DFT results

formula, theory, V/N [Å³ per atom], lab value
zinc-blende CdSe, B3PW91, 29.2, CdSe (P63mc): volume 28.05 Å³/atom (diffraction)